Simulation summary

We ran DFT-LDA on Mn$_3$Ni$_5$ intermetallic (space group Cmmm) (uniaxial strain ε = +2% along [010]) and found that its magnetic moment is 1.60 Bohr magnetons per atom.
We ran DFT (PBEsol) on ScSb$_2$O$_4$Cl (space group P4/mmm) and found that its min. optical phonon freq. at Γ (imag. as negative) is 71.56 cm⁻¹, its mean clamped-ion dielectric constant is 6.669 and its n$_{avg}$ (long-wavelength limit, mean over directions) is 2.583.
We ran r2SCAN+D3(BJ) on C10H16N2O2 (space group P-1) (at 1 GPa) (remark: doubtful) and found that its electron effective mass is 2.03 m_0.
We ran MS2 on Zr$_2$AuAl$_3$ intermetallic (space group R-3m) and found that its mean atomic volume is 17.5 Å³/atom.
We ran GLLB-SC on cubic spinel zinc gallium oxide (uniaxial strain ε = -0.8% along [001]) (remark: doubtful) and found that its hole effective mass (harmonic mean over directions) is 1.606 m_0.
When Na$_2$MgZrSeS$_3$ (space group C2/m) (C2/m site ordering, fraction of unlike pairs = 50%) is calculated with PET-OMAD-S (machine-learned potential), the enthalpy of formation is -1.43 eV atom⁻¹.
When RuCo2PdNi4 (space group P-4m2) is calculated with optPBE-vdW, the magnetic moment is 0.60 Bohr magnetons per atom.
We ran r2SCAN meta-GGA on zinc lanthanum gold telluride (Zn$_2$LaAuTe$_4$) (space group P2/m) (remark: doubtful: the cell's symmetry or starting geometry may have kept it from a lower structure) and found that its longest center-to-vertex distance in the Zn coordination polyhedron is 2.996 Å.
When yttrium zinc tin nitride (Y$_2$ZnSnN$_4$) (space group Pm) is calculated with HSE12s, the theoretical band gap is 1.25 eV.
We ran r2SCAN+SOC on CrIr$_3$ intermetallic (space group Pm-3m) (uniaxial strain ε = +0.75% along [111]) and found that its electronic density of states near the Fermi level (within about 0.2 eV) is 0.693 states/eV per atom, its max. atomic spin moment m$_s$ is 2.485 μ_B and its largest single-atom μ$_{orb}$ (magnitude) is 0.081 μ_B.
When Tl2SrZn2S4 (space group C2/m) is calculated with DFT (PBEsol), the mass density is 5.710 g cm⁻³, the avg. NN distance r$_{NN}$ is 2.558 Å, the a is 15.54 Å, the unit-cell edge length b is 3.932 Å, the lattice parameter c is 7.629 Å and the interaxial angle β in the conventional cell is 109.6 °.
When platinum(IV) oxide (space group Pa-3) (under biaxial strain of +2.4% in the (111) plane, other dimensions fixed) is calculated with MACE-MPA-0 (machine-learned potential), the energy relative to the unstrained structure is 16.82 meV/atom and the average in-plane stress (tensile positive) is 10.35 GPa.
When tantalum metal (space group Fm-3m) is calculated with HSE06 hybrid DFT, the theoretical band gap is 0.00 eV. In the lab, Ta (phase not stated) shows a band gap of 0 eV (a metal, no gap).
We ran vdW-DF-cx on Mo3Pt5 (space group Cmmm) (remark: doubtful: it includes the strain energy of another functional's geometry) and found that its total energy with respect to the P4/mmm structure is 108.5 meV/atom.
We ran DFT (PBEsol) on YMn₂GeSi (space group #107) and found that its mean atomic volume is 15.6 Å³/atom.
We ran PBEsol+DMFT on ScFe5 (space group P6/mmm) (+3% shear strain between [1-100] and [11-20]) and found that its theoretical band gap is 0.00 eV.
We ran DFT (PBEsol) on Hf3IrPdIn3 (space group P-6) and found that its enthalpy of formation is -0.58 eV atom⁻¹.
When ordered Si$_{3.5}$Ge$_{0.5}$C$_3$ (space group R3m) (under 2 GPa pressure) is calculated with r2SCAN+rVV10, the a is 3.043 Å, the lattice parameter c is 60.37 Å, the mass density is 3.512 g cm⁻³, the avg. NN distance r$_{NN}$ is 1.912 Å, the shortest Ge–X distance (X in the first shell) is 2.477 Å and the longest center-to-vertex distance in the Ge coordination polyhedron is 2.477 Å.
When In$_5$N$_2$As$_2$Sb (space group R3m) (uniaxial strain ε = -1% along [0001]) is calculated with SOGGA, the energy relative to the unstrained structure is 0.801 meV/atom and the uniaxial stress (+ tensile, − compressive) is -1.067 GPa.
When scandium sesquitelluride (space group Fddd) (ε$_{biax}$ = +1.5% in the (100) plane) is calculated with r2SCAN meta-GGA, the mean atomic volume is 31.1 Å³/atom. In the lab, unstrained Sc2Te3 (Fddd) shows a volume of 29.41 Å³/atom (298 K, diffraction).
When carbon ditelluride (space group Pnma) is calculated with HSE06+D3, the theoretical smallest direct gap is 1.846 eV and the hole effective mass (harmonic mean over directions) is 0.744 m_0.
When CrSi (space group P213) (-4.5% uniaxial strain along [110]) is calculated with r2SCAN meta-GGA, the mass density is 5.739 g cm⁻³, the avg. NN distance r$_{NN}$ is 2.276 Å, the shortest Cr–X distance (X in the first shell) is 2.245 Å, the longest center-to-vertex distance in the Cr coordination polyhedron is 2.848 Å and the mean transverse strain ε$_{trans}$ is 1.250 %. In the lab, unstrained CrSi (P213) shows a density of 5.43 g/cm³ (pycnometry).
We ran DFT-LDA on ordered Sc$_{0.75}$In$_{0.25}$N (space group Pm-3m) (ε$_{biax}$ = +1% in the (001) plane) and found that its mean atomic volume is 11.5 Å³/atom.
When Cu$_2$Pt intermetallic (space group P-3m1) is calculated with PET-OMat-S (machine-learned potential), the compression modulus is 176 GPa.
We ran DFT (PBEsol) on chalcopyrite zinc germanium diarsenide (space group I-42d) and found that its theoretical band gap is 0.16 eV. As measured, ZnGeAs2 (I-42d) has a band gap of 1.15 eV (chalcopyrite, at Γ).
We ran DFT (PBEsol) on potassium niobium vanadium sulfide (K$_2$NbVS$_4$) (space group P-6m2) and found that its enthalpy of formation is -1.17 eV atom⁻¹.
We ran PBEsol+D3 on SiCl3 (space group R-3) and found that its mean atomic volume is 27.1 Å³/atom.
We ran DFT (PBEsol) on Ta$_5$W$_4$Ru intermetallic (space group P4/mmm) and found that its electronic density of states near the Fermi level (within about 0.2 eV) is 0.495 states/eV per atom, its polycrystalline shear modulus in the Voigt-Reuss-Hill approximation is 97.71 GPa, its E$_{Hill}$ is 261.3 GPa, its elastic tensor component C$_{11}$ is 418.6 GPa, its elastic tensor component C$_{12}$ is 198.6 GPa and its elastic tensor component C$_{13}$ is 185.4 GPa.
When strontium silicide (Sr$_2$Si$_3$) (space group Cmcm) is calculated with r2SCAN meta-GGA, the a is 4.773 Å, the unit-cell edge length b is 25.68 Å, the lattice parameter c is 4.015 Å, the mass density is 3.502 g cm⁻³, the avg. NN distance r$_{NN}$ is 2.746 Å and the shortest Si–X distance (X in the first shell) is 2.347 Å. In experiments on Sr2Si3 (phase not stated), the density is 3.197 g/cm³ (X-ray).
We ran r2SCAN+D3(BJ) on C22I14 (space group C2/m) and found that its electron effective mass is 0.62 m_0.
When Nb4GaC2As (space group P-6m2) is calculated with r2SCAN meta-GGA, the mass density is 7.770 g cm⁻³, the avg. NN distance r$_{NN}$ is 2.337 Å, the a is 3.256 Å, the lattice parameter c is 12.58 Å and the average Ga-site bond length (6 nearest neighbors) is 2.816 Å.
We ran MACE-MPA-0+D3(BJ) (machine-learned potential) on cesium barium lead telluride (Cs$_2$BaPb$_2$Te$_4$) (space group C2/m) and found that its enthalpy of formation is -0.90 eV atom⁻¹.